Computed values

Q: What does r²SCAN+rVV10 give for CuGeSiP₃ [Cm]?
A: The bulk modulus is 100 GPa.

Task: estimate the r²SCAN+rVV10 result for BaAgSF [P4/nmm].
Answer: bulk modulus 62 GPa

Q: What does r²SCAN+rVV10 give for AgCuCdSiTe4 [I-4]?
A: The bulk modulus is 52 GPa.

Task: estimate the r2SCAN result for the Fe-Pd compound Fe₃Pd₈ [C2/m].
Answer: bulk modulus 184 GPa

Q: What does r2SCAN give for DyMoC₂ (dysprosium molybdenum carbide) [Pnma]?
A: The bulk modulus is 210 GPa.

Task: estimate the r²SCAN+rVV10 result for orthorhombic Sb₂Se₃ [Pnma].
Answer: bulk modulus 27 GPa
When it is measured, the bulk modulus is 30 GPa (powder, pressure-volume equation of state).

Task: estimate the r²SCAN+D4 result for α-As₂Te₃ [C2/m].
Answer: bulk modulus 24 GPa
Experiment gives As2Te3 (C2/m) a bulk modulus of 24 GPa (powder, high-pressure X-ray diffraction).

Task: estimate the r²SCAN+D4 result for pyrophyllite dehydroxylate (Al₂Si₄O₁₁).
Answer: bulk modulus 56 GPa

Task: estimate the r2SCAN result for the Co-Sn compound CoSn₂ [I4/mcm].
Answer: bulk modulus 105 GPa

Q: What does r²SCAN+rVV10 give for Y₂BiSe (yttrium bismuth selenide) [R3̄m]?
A: The bulk modulus is 71 GPa.

Task: estimate the r2SCAN result for BaMgO₂ (barium magnesium oxide) [P3₁21].
Answer: bulk modulus 86 GPa

Q: What does r²SCAN+rVV10 give for BaZnS₂ (barium zinc sulfide) [Pnma]?
A: The bulk modulus is 56 GPa.

Q: What does r²SCAN+rVV10 give for CsAg3Se2 [C2/m]?
A: The bulk modulus is 36 GPa.

Q: What does r2SCAN give for SrP₂ (strontium phosphide) [P2₁/c]?
A: The bulk modulus is 42 GPa.

Q: What does r2SCAN give for Ti(CO₃)₂ [P2₁/c]?
A: The bulk modulus is 37 GPa.

Q: What does r2SCAN give for Sc₄GaS₃ (scandium gallium sulfide) [R3̄m]?
A: The bulk modulus is 96 GPa.

Q: What does r²SCAN+rVV10 give for the Ta-W compound TaW₇ [P4/mmm]?
A: The bulk modulus is 313 GPa.

Q: What does r2SCAN give for the Sc-Pt-Sn compound ScPt₆Sn [Fm3̄m]?
A: The bulk modulus is 221 GPa.

Task: estimate the r2SCAN result for ZrSnO₄ (zirconium tin oxide) [P2/c].
Answer: bulk modulus 183 GPa

Q: What does r2SCAN give for the Ca-Pt-Ag compound Ca₂Pt₂Ag [Immm]?
A: The bulk modulus is 86 GPa.

Task: estimate the r²SCAN+U result for ilmenite-type ZnTiO₃.
Answer: bulk modulus 194 GPa

Q: What does r²SCAN+rVV10 give for CuZnGaSe₃ (copper zinc gallium selenide) [Cm]?
A: The bulk modulus is 71 GPa.

Task: estimate the r²SCAN+U result for Mg₂Ti₃O₈ (magnesium titanium oxide) [P6₃mc].
Answer: bulk modulus 152 GPa

Q: What does r²SCAN+rVV10 give for KInTe₂ (potassium indium telluride) [I4/mcm]?
A: The bulk modulus is 22 GPa.